formula & space group & case & functional & remark & result & experiment \\
\hline
Ca$_{2}$FeO$_{6}$Sb & P2$_{1}$/c & neutral He interstitial defect, supercell size: 40 atoms & GGA-PBEsol & not the ground state & net spin moment of the cell 20 μB; largest spin moment on one atom 3.881 μB & - \\
calcium fluorotitanate & - & slab model of the (001) surface, t ≈ 8 Å, outermost F atoms replaced with Br & DFT-LDA & - & electron affinity 5.07 eV & - \\
cobalt distannide & I4/mcm & - & GGA-PBEsol & - & volume 17.7 Å³/atom & volume 18.42 Å³/atom (diffraction) \\
Mo$_{3}$TaW$_{4}$ & Pmmm & - & HSE & - & density of states within about 0.4 eV of the Fermi level 0.336 states/eV per atom & - \\
Ge$_{3}$P$_{4}$ & P$\bar{4}$3m & Si incorporated on the Ge sublattice, 1/24 substitution & PET-MAD-S 1.6 (machine-learned potential) & - & substitution energy -0.38 eV & - \\
Ag$_{2}$Br$_{6}$Tc & - & Zn incorporated on the Ag sublattice in a sheet, 1/8 substitution & MS-B86bl & - & density of states within about 0.4 eV of the Fermi level 0.816 states/eV per atom & - \\
Ga2Al2PAs3 & Cm & neutral As vacancy (site 4 of 4), 32-atom cell & r2SCAN+D3(BJ)-ATM & doubtful & net spin moment of the cell 0.333 μB; largest spin moment on one atom 0.045 μB & - \\
ScAgSe2 & P212121 & (100) surface, 4.0 Å film & HISS+SOC & - & ionization potential 6.63 eV & - \\
Co2ZrSi2 & I4/mmm & - & vdW-DF2 & - & density of states within about 0.4 eV of the Fermi level 0.575 states/eV per atom & - \\
ordered In$_{0.375}$Al$_{0.625}$P & R3m & neutral P-site vacancy (site 6 of 8), supercell size: 48 atoms & r²SCAN & - & mean outward shift of the defect site's first shell of neighbours -0.118 Å; largest shift of a host atom 0.479 Å & - \\
Zr2ZnAl & I4/mmm & (100) surface, 6.4 Å film & r²SCAN & - & mean distance to the nearest neighbour 2.907 Å; distance between the film's outermost nuclei 4.377 Å; shortest distance between two atoms 2.855 Å & - \\
Y2Ni6B & - & (111) film, about 9 Å thick (on the ordered crystal's own axes), with Dy for the outermost Y & GGA-PBEsol & - & magnetic moment 0.52 μB/atom & - \\
AgIn$_{2}$Nb & P4/mmm & neutral In-site vacancy, 32-atom cell, μ$_{i}$ = μ$_{i}$(pure element) & MS-B86bl & doubtful: it includes the strain energy of another functional's geometry & formation energy 1.63 eV & - \\
Al$_{2}$B$_{2}$CoMn$_{2}$(100) & Cmmm & 5.7 Å thick layer & HSE & doubtful: the cells may differ in a second way, such as a distortion that only some of them made, so their differences needn't come from the stated change & work function 4.15 eV & - \\
At & - & Se substituting for At in a sheet, 1 in 32 & r²SCAN & - & electron affinity 5.80 eV & - \\
Ag$_{7}$Al$_{3}$ & Pm & Au incorporated on the Ag sublattice (site 3 of 7), 1/28 substitution & DFT-LDA & doubtful: it includes the strain energy of another functional's geometry & substitution energy -0.31 eV & - \\
Al$_{2}$Ga$_{6}$N$_{5}$P$_{3}$ & Pm & C incorporated on the P sublattice (site 1 of 3), 1/6 substitution & WC & doubtful & net spin moment of the cell 0.105 μB; largest spin moment on one atom 0.048 μB & - \\
SnY$_{2}$Zn(001) & P2$_{1}$/m & 7.9 Å thick layer & r²SCAN & - & surface energy 1.32 J/m2 & - \\
ordered Hf$_{0.4}$Zr$_{0.2}$Ti$_{0.4}$S$_{2}$ & P3m1 & Fe incorporated on the Ti sublattice (site 1 of 2), 1/6 substitution & r2SCAN+rVV10 & - & substitution energy 4.14 eV & - \\
AlGaPd & I4mm & - & r²SCAN & - & lattice constant a 3.344 Å; lattice constant c 8.036 Å & - \\
Al$_{3}$AsP$_{2}$ & P$\bar{4}$m2 & - & HSE & - & calculated widest gap near the Fermi level 2.113 eV; calculated gap between filled and empty levels 2.113 eV & - \\
alpha-diiron trioxide(11$\bar{2}$0) & - & 4.7 Å thick layer & GGA-PBEsol & doubtful & work function 5.50 eV & Fe2O3 (R-3c): work function 5.4 eV \\
GaO$_{2}$PS$_{2}$ & P1 & Sb incorporated on the P sublattice, 1/6 substitution & r²SCAN & - & substitution energy 2.70 eV & - \\
FeMnP$_{2}$Zr & I$\bar{4}$m2 & neutral P-on-Mn antisite, supercell size: 25 atoms & GGA-PBEsol & - & density of states within about 0.4 eV of the Fermi level 0.578 states/eV per atom & - \\
Al$_{2}$Pd$_{5}$ & P$\bar{1}$ & neutral Pd-on-Al antisite, 28-atom simulation cell, Al-rich chemical potentials & GGA-PBEsol & - & formation energy 3.01 eV & - \\
Al$_{5}$La$_{3}$Ni & P$\bar{6}$2m & Sn incorporated on the Al sublattice (6-fold site), 6.67% Sn substitution & GGA-PBEsol & - & density of states within about 0.4 eV of the Fermi level 0.671 states/eV per atom & - \\
AcCsS$_{2}$(11$\bar{2}$0) & R$\bar{3}$m & 4.4 Å thick layer & GGA-PBEsol & - & ionization potential 4.36 eV & - \\
Ti5Mn4Fe & P4/mmm & (101) surface, 5.8 Å film & PET-OMat-S (machine-learned potential) & - & surface energy 2.34 J/m2 & - \\
ordered MoS$_{1.75}$Te$_{0.25}$ & Cm & neutral Te-on-S antisite (site 5 of 7), 24-atom cell, μ$_{i}$ = μ$_{i}$(pure element) & rVV10 & - & formation energy 1.24 eV & - \\
AsCrTe(001) & P2$_{1}$3 & 9.4 Å thick layer & r²SCAN & - & ionization potential 4.98 eV & - \\
FrRbMnF5 & Pmmm & Co substituting for Mn, 1 in 4 & HSE & - & substitution energy 1.82 eV & - \\
indium pyrosilicate & Fd$\bar{3}$m & Cd incorporated on the In sublattice, 1/8 substitution & r²SCAN & - & substitution energy 2.64 eV & - \\